First-principles data

[PBE] ordered Ga₀.₄Al₀.₆As (R3m, no. 160): hole effective mass (harmonic mean over directions) = 0.146 m0
[PET-MAD-S 1.6 (machine-learned potential)] Cd₆SeTe₅ (Cm, no. 8) (remark: without LO-TO splitting): ω_max(Γ) = 164 1/cm
[WC] SrPtSb (P-6m2, no. 187): density of electronic states g(E) within roughly 0.2 eV on either side of the Fermi level = 0.479 states/eV per atom, avg. Fermi velocity vF = 6.218 10⁵ m/s
[GFN1-xTB (tight binding)] ordered Ge₀.₉Si₀.₁ (I-4m2, no. 119), +3.6% shear strain between [001] and [100] (remark: without LO-TO splitting): ω_max(Γ) = 319 1/cm
[vdW-DF2] SbNbTe4 (P-6m2), +2.4% uniaxial strain along [1-100], other dimensions held: density of electronic states g(E) within roughly 0.2 eV on either side of the Fermi level = 0.900 states/eV per atom
[r²SCAN] CaZn₃O₄ (Amm2, no. 38): energy per atom referenced to the I-42m atomic arrangement = 46.83 meV atom⁻¹
[PET-OMat-S (machine-learned potential)] Sn2Sb2Se5 (Cm), +0.8% biaxial strain in the (001) plane: strain energy per atom = 0.829 meV atom⁻¹, average in-plane normal stress (+ tensile, − compressive) = 0.572 GPa
[PBEsol] LaScBr4Cl2 (Pm) (remark: doubtful: it relaxed to a cell whose proportions differ from the given one's by over 8%): V/N = 29.1 Å^3/atom
[GFN1-xTB (tight binding)] hexagonal diamond Sn (P63/mmc): elastic stiffness coefficient c44 = 17.83 GPa, νH = 0.340, hardness (Vickers, empirical estimate) = 3.130 GPa, longitudinal wave speed cL in a polycrystal = 3.869 km/s, polycrystalline transverse sound velocity = 1.905 km/s, Debye temperature from elastic constants = 195.6 K [measured: Sn (I41/amd): Poisson's ratio 0.36, longitudinal speed of sound 3320 m/s (298 K, rolled), transverse speed of sound 1594 m/s (293 K); Sn (bct, I41/amd): Vickers hardness 5 kgf/mm² (annealed); Sn (tetragonal, I41/amd): Debye temperature 195 K (approximate)]
[PBE+D3(BJ)] Al₂BP₃ (C222, no. 21) (remark: doubtful: it includes the strain energy of another functional's geometry): energy per atom referenced to the I-4m2 atomic arrangement = -40.55 meV atom⁻¹
[PBEsol] cubic CsPbBr3 (Pm-3m), +1.5% biaxial strain in the (111) plane: V/N = 40.7 Å^3/atom [measured: unstrained CsPbBr3 (Pm-3m): volume 40.45 Å³/atom (diffraction)]
[LDA] Cu₂TlTe₂ (I4/mmm, no. 139): density of electronic states g(E) within roughly 0.2 eV on either side of the Fermi level = 0.348 states/eV per atom